Simulation summary

| Formula | Symmetry | System | Theory | Remark | Volume [Å³/atom] | expt. |
|---|---|---|---|---|---|---|
| orthorhombic C6H15Cl3CuN2O | Pna21, no. 33 | under 0.5 GPa | r²SCAN+D3(BJ) | - | 9.2 | C6H15Cl3CuN2O (Pna21) at ambient pressure: volume = 9.76 Å³/atom (93 K, diffraction) |
| CuMoSe4 | P-1 | P-1 order with 0% unlike pairs | PBEsol | - | 19.4 | - |
| cubic Nb3W5 | Im-3m, no. 229 | - | r2SCAN | - | 16.6 | - |
| γ-magnesium hydride | Pbcn, no. 60 | [010] axis strained uniaxially by +1.6% | TM | - | 9.6 | unstrained MgH2 (P42/mnm): volume = 10.27 Å³/atom (diffraction) |
| rhombohedral Tl3SbF6 | R3, no. 146 | - | r²SCAN+rVV10 | - | 19.3 | - |
| monoclinic Cr2ZrS4 | C2/m, no. 12 | spins antiparallel between neighbouring (010) planes | PBEsol | - | 16.6 | - |
| Co2Pt | P-3m1 | +2% biaxial strain in the (0001) plane | MACE-MPA-0 (machine-learned potential) | - | 13.3 | - |
| tetragonal Sc5GaN6 | P4/mmm, no. 123 | - | PBEsol | - | 11.0 | - |
| rhombohedral MgBe2Zn2S5 | R3m, no. 160 | R3m ordering, 20% unlike pairs | r2SCAN | - | 18.1 | - |
| tetragonal Rb5CuO2Te | P4/mmm, no. 123 | - | OFR2 | - | 31.8 | - |
| WMo2S6 | P-6m2 | - | GFN1-xTB (tight binding) | doubtful: it relaxed to a cell whose proportions differ from the given one's by over 8% | 17.8 | - |
| hexagonal CoAl3 | P63/mmc, no. 194 | [0001] axis strained uniaxially by +1.5% | rMS-RPBEl | - | 14.2 | - |
| orthorhombic Rh5Cu2 | Immm, no. 71 | [001] axis strained uniaxially by -2.4% | PBEsol | - | 12.9 | - |
| CV2 | P-3m1 | -1.2% uniaxial strain along [0001] | GFN1-xTB (tight binding) | - | 10.7 | unstrained CV2 (Pbcn): volume = 10.99 Å³/atom (diffraction) |
| tetragonal W3Si2 | P4/mbm, no. 127 | biaxially strained by +2% in the (001) plane | PBEsol | - | 14.4 | - |
| orthorhombic HfSiC2 | Pmm2, no. 25 | - | rev-vdW-DF2 | - | 12.4 | - |
| monoclinic Ag2In2STe3 | C2, no. 5 | under 1.5 GPa | r2SCAN | - | 30.4 | - |
| hexagonal iron(II) sulfide | P-6m2, no. 187 | - | r2SCAN | not the ground state; doubtful | 15.2 | FeS (P-62c): volume = 15.10 Å³/atom (diffraction) |
| Sr2SnH8 | C2/m | - | PET-OMAD-S (machine-learned potential) | - | 14.2 | - |
| InAl6P7 | R3m | - | r2SCAN | - | 21.2 | - |
| tetragonal Ti5C4 | I4/m, no. 87 | - | PBEsol | - | 11.1 | - |
| orthorhombic Nb11Ru | Immm, no. 71 | [010] axis strained uniaxially by -3% | PBEsol | - | 16.9 | - |
| monoclinic MgCd2Ni2O5 | Cm, no. 8 | - | r2SCAN | - | 12.3 | - |
| rock salt cadmium oxide | - | biaxially strained by +1.6% in the (001) plane | r2SCAN | - | 13.4 | unstrained CdO (Fm-3m): volume = 12.94 Å³/atom (diffraction) |
| hexagonal Ti2Sn | P63/mmc, no. 194 | [11-20] axis strained uniaxially by -3% | HISS | - | 17.5 | unstrained Ti2Sn (P63/mmc): volume = 17.81 Å³/atom (diffraction) |
| Mg2HfZrRh2Ga2 | P-4m2 | P-4m2 order with 67% unlike pairs | PET-MAD-S 1.6 (machine-learned potential) | - | 16.9 | - |
| hexagonal IrGe | P63mc, no. 186 | - | PBEsol | - | 20.5 | IrGe (Pnma): volume = 15.37 Å³/atom (diffraction) |
| tetragonal LaCoSi | P4/nmm, no. 129 | - | PBEsol | - | 19.1 | - |
| monoclinic MoCo2NiSi5 | Cm, no. 8 | [001] axis strained uniaxially by -0.5% | r2SCAN | - | 13.2 | - |
| orthorhombic Sc2S2Te | Immm, no. 71 | biaxially strained by -1.5% in the (001) plane | PBEsol | - | 23.6 | - |
| Mo4Pd4AgAu3 | C2 | - | PBEsol | - | 15.3 | - |
| orthorhombic CIN | Pmmn, no. 59 | - | r²SCAN+D3(BJ) | - | 26.1 | - |